1. CaSO4 [P6422]: HSE calculated largest energy gap near the Fermi level 7.624 eV, calculated HOMO-LUMO gap 7.624 eV
2. KVS2O8 [C2/m]: HSE (remark: doubtful) calculated largest energy gap near the Fermi level 2.824 eV
3. CdZn7S5Se3 [P3m1], N substituting for S (site 2 of 5), 1 in 15: r²SCAN+D4 calculated largest energy gap near the Fermi level 1.924 eV, calculated HOMO-LUMO gap 0.000 eV
4. MgCdZnSe3 [Cm], neutral Se vacancy (next to 1 Cd, 1 Mg and 2 Zn), 36-atom cell: GW (G₀W₀@PBE) calculated largest energy gap near the Fermi level 2.466 eV, calculated HOMO-LUMO gap 2.466 eV
5. CuInSnS4 [Imma], Zn substituting for In, 1 in 4: r²SCAN calculated largest energy gap near the Fermi level 0.775 eV, calculated HOMO-LUMO gap 0.000 eV [experiment: undoped CuInSnS4 (alloy, Fd-3m): band gap 1.58 eV (80 K, photoluminescence)]
6. Hg7Se2Te5 [P1], Sb substituting for Hg (site 5 of 7), 1 in 14: HSE calculated largest energy gap near the Fermi level 0.365 eV, calculated HOMO-LUMO gap 0.000 eV
7. Pb$_8$S$_5$Se$_3$ [P1], In dopant on a Pb site ($\mathrm{In_{Pb}}$) (site 3 of 8), 1 in 16: r²SCAN calculated largest energy gap near the Fermi level 0.714 eV, calculated HOMO-LUMO gap 0.000 eV
8. GeS$_2$ [Fdd2]: r²SCAN+rVV10 calculated largest energy gap near the Fermi level 2.795 eV, calculated HOMO-LUMO gap 2.795 eV [experiment: GeS2 (amorphous): optical gap 3.07 eV]
9. thortveitite-type In2Ge2O7 [C2/m]: r²SCAN+D3(BJ) calculated largest energy gap near the Fermi level 2.806 eV, calculated HOMO-LUMO gap 2.806 eV [experiment: band gap 4.43 eV]
10. Cd$_5$ZnS$_3$Te$_3$ [Cm], Hg dopant on a Cd site ($\mathrm{Hg_{Cd}}$) (site 2 of 5), 1 in 15: PBE0 calculated largest energy gap near the Fermi level 2.005 eV, calculated HOMO-LUMO gap 2.005 eV
11. HfAsO$_4$F [C2/m], Cl dopant on an O site ($\mathrm{Cl_{O}}$) (site 1 of 3), 1 in 16: M06-SX calculated largest energy gap near the Fermi level 2.520 eV, calculated HOMO-LUMO gap 2.280 eV, net spin magnetization integrated over the cell 1 μB, highest spin moment of any atom 0.269 μB
12. InAl$_9$Sb$_{10}$ [P1]: HSE calculated largest energy gap near the Fermi level 1.686 eV, calculated HOMO-LUMO gap 1.686 eV
13. Ga3Al2Sb5 [C2]: B1WC calculated largest energy gap near the Fermi level 1.633 eV, calculated HOMO-LUMO gap 1.633 eV [experiment: Al0.4Ga0.6Sb (alloy, F-43m): band gap 1.16 eV (300 K, cast ingot, p-type 8.6e17 to 2.8e18 cm-3, optical)]
14. Ga$_5$AlN$_4$P$_2$ [P3], neutral P vacancy ($\mathrm{V_{P}}$) (next to 1 Al and 3 Ga), 36-atom cell: HSE calculated largest energy gap near the Fermi level 1.565 eV, calculated HOMO-LUMO gap 0.000 eV
15. Ba2SrO3 [Immm], Br substituting for O (site 2 of 2), 16.7% Br: GGA-PBEsol calculated largest energy gap near the Fermi level 2.349 eV, calculated HOMO-LUMO gap 0.000 eV
16. Mg$_3$Cd$_4$S$_4$Se$_3$ [P1]: HSE calculated largest energy gap near the Fermi level 2.502 eV, calculated HOMO-LUMO gap 2.502 eV
17. Cu2CdSnTe4 [I-42m]: WC calculated largest energy gap near the Fermi level 0.521 eV, calculated HOMO-LUMO gap 0.000 eV
18. MgMoO4 [C2/c], N substituting for O (2-fold site), 1 in 24: DSH (remark: doubtful) calculated largest energy gap near the Fermi level 3.270 eV [experiment: undoped MgMoO4 (C2/m): band gap 4.97 eV (single crystal, optical absorption edge)]
19. CuCrO$_2$ [Cmcm], Cd dopant on a Cu site ($\mathrm{Cd_{Cu}}$), 1 in 8: WC calculated largest energy gap near the Fermi level 0.671 eV, calculated HOMO-LUMO gap 0.000 eV [experiment: undoped CuCrO2 (R-3m): band gap 3.2 eV]
20. Cd$_3$Zn$_5$Se$_8$ [Pmm2], neutral Zn on the Cd site ($\mathrm{Zn_{Cd}}$) (site 2 of 3), 32-atom cell: r²SCAN+D4 calculated largest energy gap near the Fermi level 1.459 eV, calculated HOMO-LUMO gap 1.459 eV
21. Be2KBO3F2 [No. 155], Rb incorporated on the K sublattice, substituted fraction x = 1/4: rSCAN calculated largest energy gap near the Fermi level 6.894 eV, calculated HOMO-LUMO gap 6.894 eV [experiment: undoped Be2KBO3F2 (R32): optical gap 8.43 eV (UV absorption edge)]
22. Ag$_2$HgSnSTe$_3$ [Cm]: HSE calculated largest energy gap near the Fermi level 0.406 eV, calculated HOMO-LUMO gap 0.406 eV
23. Sc$_3$In$_2$AlN$_6$ [Pmm2]: r²SCAN calculated largest energy gap near the Fermi level 1.701 eV, calculated HOMO-LUMO gap 1.701 eV
24. KTaN$_2$ [I-42d]: r²SCAN+D3(BJ)-ATM calculated largest energy gap near the Fermi level 3.099 eV, calculated HOMO-LUMO gap 3.099 eV [experiment: KTaN2 (Pbca): band gap 2.5 eV (powder, diffuse reflectance)]